Simulation summary

Calculations on Ba3O6Y2 [I4/mmm, #139] with HSE06 hybrid DFT yield a calculated least direct gap of 3.99 eV and a calculated band gap with spin-orbit coupling of 3.99 eV.
With r2SCAN+rVV10, we obtain for the (10-16) surface of S3SbSc4 [P6_3/mmc, #194] a work function of 3.62 eV.
With r2SCANh, we obtain for Cd8Ge4HfP16Sn3 [I-4, #82] a calculated band gap with spin-orbit coupling of 1.78 eV, a density of 4.83 g/cm³ and an energy above competing phases of 44 meV/atom.
Calculations on NdO9P3 [C222_1, #20] with HSE06 hybrid DFT (remark: 4f levels left out) yield a calculated band gap of 7.51 eV.
With RPBE, we obtain for the (001) surface of AuSr4Zn3 [Pmm2, #25] an adsorption energy of N by RPBE of -0.49 eV.
Calculations on LiO6PrSrTe [Cm, #8] with r2SCAN meta-GGA yield a formation energy of -2.54 eV per atom.
With r2SCAN meta-GGA, we obtain for the (111) surface of GaMn2Pt5 [Cmmm, #65] a work function of 4.76 eV.
Calculations on the (100) surface of B19 MoRh with r2SCAN meta-GGA yield a surface energy of 2.49 J/m².
With r2SCAN meta-GGA, we obtain for the (001) surface of S2Sc4Te [Cmcm, #63] a work function of 3.36 eV.
Calculations on BiO48Sc7Sr16W8 [P-1, #2] with r2SCAN+U yield a shear modulus of 66 GPa and a Young's modulus of 174 GPa.
With r2SCAN meta-GGA, we obtain for CeSi [Pnma] (remark: the magnetic order is undecided) a largest atomic moment of 1.09 μB, a magnetisation of 0.35 T, a size of the spin polarisation at Fermi level of 16 % and a lead of parallel spins over the best other order of -2 meV per magnetic atom. When CeSi (Pnma) is measured, the saturation moment per atom is 0.875 μB (orthorhombic FeB-type, single crystal).
With r2SCAN meta-GGA, we obtain for the (110) surface of NbNi2 [Fd-3m, #227] a surface energy of 2.59 J/m².
With r2SCAN meta-GGA, we obtain for RhScSi [Pnma, #62] a formation energy of -1.17 eV per atom.
With the study of a defect (r2SCAN, against HSE06's band edges), we obtain for Ni replacing Ge (Ni_Ge) in GeO4Sr2 [Pna2_1, #33] a defect's formation energy in mid-gap, under the growth that favours it of 0.47 eV.
With r2SCAN meta-GGA, we obtain for the neutral N vacancy (V_N) in InNY3 [Pm-3m, #221] (N-rich regime) a formation energy of 4.99 eV.
Calculations on Bi7O32V8W [P1, #1] with r2SCAN meta-GGA yield a magnetic moment of 0.00 μB per atom.